formula  symmetry  case  lab value  method  remark  result
orthorhombic ZnCdSeTe  Pmn21  In_Zn center, substituted fraction x = 1/8  -  DFT (r2SCAN)  -  substitution energy 1.09 eV
rhombohedral aluminum sulfide  R-3c  -  -  DFT (r2SCAN)  -  bulk elastic modulus 107 GPa
cubic silica  Im-3m  Ag_Si center, substituted fraction x = 1/8  undoped SiO2 (amorphous, fused silica): band gap 8.9 eV  hybrid DFT (HSE06)  -  computed max. energy gap near E_F 4.157 eV; cell spin magnetic moment 1 μB; largest local spin magnetic moment μ_spin 0.357 μB
tetragonal Mo3Nb2Hf  P4/mmm  Mn_Nb center, substituted fraction x = 1/8  -  DFT (r2SCAN)  -  lattice parameter along the a axis 3.216 angstrom; cell length c 9.772 angstrom; average bond length at the dopant site (8 nearest neighbors) 2.716 angstrom; relative change in volume per atom -1.691 %
tetragonal silver indium sulfide  -  Hf_In center, substituted fraction x = 1/10  undoped AgInS2 (chalcopyrite, I-42d): band gap 1.87 eV (direct)  hybrid DFT (HSE06)  -  computed max. energy gap near E_F 1.571 eV; computed ε(lowest unoccupied) − ε(highest occupied) 0.000 eV
orthorhombic Ga6Fe6Y  Immm  Y_Fe⁰ center (site 2 of 2), 26-atom cell, μ_i = μ_i(pure element)  -  DFT (r2SCAN)  doubtful  formation energy 2.46 eV
trigonal BiIr2O6  P-31m  -  -  DFT (PBEsol)  not the ground state  magnetic moment per atom 0.21 μB per atom
orthorhombic BiWSc2O8  Cmmm  -  -  DFT (r2SCAN)  -  ΔH_f -2.63 eV atom⁻¹
Cs2SnBrI3  Immm  (100) surface, 5.8 Å film  -  DFT (PBEsol)  -  computed minimum direct energy gap 1.713 eV
D03 Fe3Ga  Fm-3m  -  ordered moment 2.5 μB (for Fe)  MS1  -  density of states N(E) averaged over approximately E_F ± 0.4 eV 0.864 states/eV per atom; spin polarization P close to the Fermi level -53.88 %; largest local spin magnetic moment μ_spin 2.517 μB
α-lead(II) oxide  -  Ti_Pb center, substituted fraction x = 1/16  undoped PbO (litharge (α, tetragonal), P4/nmm): band gap 1.9 eV  r²SCAN+rVV10  -  computed max. energy gap near E_F 1.615 eV; computed ε(lowest unoccupied) − ε(highest occupied) 0.000 eV
triclinic SbBO3  P-1  2D sheet, thickness 1 layer  -  r²SCAN+D3(BJ)  -  m_e* 1.16 m_0
SnGe3Si12  Cm  neutral Sn-on-Ge antisite (site 3 of 3), 48-atom cell, from the pure elements  -  hybrid DFT (HSE06)  doubtful: it includes the strain energy of another functional's geometry  formation energy 0.51 eV
rhombohedral potassium hexafluoroarsenate  R-3m  -  volume 14.11 Å³/atom (diffraction)  r²SCAN+D3(BJ)-ATM  -  cell volume per atom 13.8 Å^3/atom
orthorhombic Al2Ag2La  Cmme  Li_Ag center (4-fold site), substituted fraction x = 1/12  -  hybrid DFT (HSE06)  -  substitution energy 0.43 eV
TiMoNi2Al4  Pmm2  neutral Mo-on-Ti antisite, 32-atom cell, from the pure elements  -  DFT (PBEsol)  -  formation energy 0.60 eV
tetragonal In2La5As  I4/mcm  Ge_As center, substituted fraction x = 1/4  -  r²SCAN+SOC  doubtful: it includes the strain energy of another functional's geometry  substitution energy 1.02 eV
cubic Sn2Ca6NF  Fm-3m  Ca_i⁰ center, supercell of 30 atoms  -  DFT-LDA  doubtful: a missing or small moment may come from starting with too little spin, or none  cell spin magnetic moment 0.000 μB; largest local spin magnetic moment μ_spin 0.000 μB
tetragonal ZnIr2Fe  P4/mmm  Cd_Zn center, substituted fraction x = 1/8  -  DFT (PBEsol)  -  lattice parameter along the a axis 2.717 angstrom; cell length c 7.192 angstrom; average bond length at the dopant site (12 nearest neighbors) 2.751 angstrom; relative change in volume per atom 1.314 %
cubic BiIrTh  F-43m  -  -  DFT (PBEsol)  -  ΔH_f -0.71 eV atom⁻¹
tetragonal PdMg5  P4/mmm  -  -  DFT (r2SCAN)  -  cell volume per atom 20.2 Å^3/atom
tetragonal Al4Cu3Ru  P4/mmm  Cu_Ru⁰ center, 32-atom cell, μ_i = μ_i(pure element)  -  vdW-DF-cx  doubtful: it includes the strain energy of another functional's geometry  formation energy 0.94 eV
Pd4Au7  P-1  (010) surface, 9.7 Å film  -  DFT (r2SCAN)  -  average nearest-neighbor distance 2.763 angstrom; extent of the slab's atomic coordinates along the surface normal 8.954 angstrom; min. internuclear distance 2.710 angstrom
tetragonal Cr2La2CSi2(100) surface  I4/mmm  d_slab = 9.9 Å  -  hybrid DFT (HSE06)  -  computed bandgap energy 0.00 eV